LAK gives KRbAg2O4 (Amm2) (at 7.5 GPa) a calculated electronic band gap of 1.1 eV.
LDA (VWN) predicts that HfPt2Ag (I4/mmm) has a calculated electronic band gap of 0.0 eV.
rev-vdW-DF2 predicts that SrIBr (Pnma) has a calculated electronic band gap of 3.6 eV. Experimentally, SrIBr (Pnma) has an optical gap of 5.7 eV (78 K).
GGA-PBEsol gives BaHN (Pnma) a calculated electronic band gap of 1.3 eV.
evGW0@r²SCAN predicts that KInTe2 (I-4m2) has a calculated electronic band gap of 1.8 eV.
HSE06 predicts that CoPt4Ni (P4/mmm) (+2.25% uniaxial strain along [100]) has a calculated electronic band gap of 0.0 eV.
SOGGA predicts that Hf3Zr (Pm-3m) has a calculated electronic band gap of 0.0 eV.
GGA-PBEsol predicts that Cs4Cd2Se3S (Cm) has a calculated electronic band gap of 2.0 eV.